Simulation summary

Ba7CdAl16O32 in P1 by r2SCAN0 → total magnetic moment per atom 0.0 μB per atom
Ce2Rh3Bi5 in Cmc2_1 by r²SCAN → volumetric mass density 11.11 g/cm^3, decomposition energy ΔEd (compound minus competing phases) 58 meV atom⁻¹, energy of cohesion 4.12 eV per atom, electronic density of states at the Fermi level N(EF) 0.45 per eV per atom
NbO in Pm-3m by r2SCAN+rVV10 → volumetric mass density 7.28 g/cm^3, decomposition energy ΔEd (compound minus competing phases) -49 meV atom⁻¹, energy of cohesion 7.07 eV per atom, electronic density of states at the Fermi level N(EF) 0.35 per eV per atom; vs experiment: density = 7.3 g/cm³ (X-ray), cohesive energy = 7.3 eV per atom (heat of atomization of crystalline solid)
Ba2CdAs2 in Cmc2_1 by HSE → calculated band gap Eg 1.0 eV
BiMg24Al15N32 in P1 by r2SCANh → calculated band gap Eg 2.5 eV
laurite (RuS2) by r²SCAN → total magnetic moment per atom 0.0 μB per atom
Hf2AlN MAX phase by LDA → incompressibility 173 GPa
chalcopyrite CuAlTe2 by HSE → calculated band gap Eg 2.2 eV; vs experiment: band gap = 2.18 eV (single crystal, 80 K, absorption edge from transmission and reflection)
MoPt2-type VNi2 by r2SCAN+rVV10 → incompressibility 242 GPa
Zr3GaO in Cmcm, (130) surface by RPBE → DFT-RPBE adsorption energy E_ads of H -1.16 eV
Rb4ZrTe4 in P4_2/nmc by HSE → calculated band gap Eg 3.0 eV
AcAlO3 in Pm-3m by a search for surface states (r2SCAN) (remark: may differ on a face or cut of like energy) → calculated extension of empty surface states into the gap from the conduction band edge 0.00 eV, calculated energy by which filled surface states extend into the bandgap 0.10 eV, calculated total in-gap energy width of surface states 0.10 eV
LiAgTiF6 in P321 by HSE → calculated band gap Eg 4.1 eV
TaMoB2 in Amm2, (111) surface by RPBE → adsorption energy of intact H2O (RPBE) -0.68 eV
ScCu5Ga7 in Imm2 by r²SCAN → elastic shear modulus 57 GPa, modulus of elasticity 145 GPa
AgZn2AlO4 in Pmn2_1 by r²SCAN → calculated band gap Eg 1.2 eV
Ca7In3O2 in Cmmm, (010) surface by r²SCAN (remark: on the Ca2O side of (010), next to Ca and In) → r2SCAN energy of H2 fragments coadsorbed on neighboring sites -0.93 eV
Ca5Sb2Te2 in Cmce, (110) surface by r2SCAN+rVV10 (remark: perhaps lowered by a distortion) → specific surface energy 0.7 J/m²
La6As5Te in C2/m by GGA-PBEsol → E_f -1.6 eV per atom
Ba8ZnNi7F32 in P1 by r2SCAN+U → E_f -3.3 eV per atom
Li3Cu8 in P-1, (201) surface by r²SCAN → E_vac − EF 3.7 eV
LaCuO3 in R-3c, (10-14) surface by r2SCAN+rVV10 → specific surface energy 1.5 J/m²
InOBr in Pmmn by r2SCAN+rVV10 → total magnetic moment per atom 0.0 μB per atom
HfCu2Al5 in I4/mmm by r²SCAN → E_f -0.3 eV per atom
Y4Ge3 in I-43d, (411) surface by r²SCAN → specific surface energy 1.4 J/m²
Co2FeAl in Fm-3m, (111) surface by r²SCAN → specific surface energy 3.0 J/m²
zircon-type LaVO4, Si-for-vanadium substitution by r2SCAN, against HSE06's band edges → trap depth of the deepest defect level, relative to the nearest band edge 1.57 eV, EA − EV 1.57 eV, classical carrier capture barrier ΔEb 0.67 eV, E_peak of the acceptor emission 1.80 eV
aragonite (CaCO3) by derived from a search for surface states (r2SCAN) (remark: may differ on a face or cut of like energy) → semi-local surface gap normalised to the bulk value, Eg,surf/Eg,bulk 95 %
La3Ni2O7 in Cmcm, neutral O vacancy, O-rich by r²SCAN → E_f 2.6 eV
CuCdAlTe3 in I-42d by r²SCAN → optical dielectric constant calculated with r2SCAN 8.28
YCr8Ti7F48 in P-1 by r2SCAN+U → incompressibility 30 GPa
Zn2Ti3O8 in P6_3mc by r²SCAN → E_f -2.8 eV per atom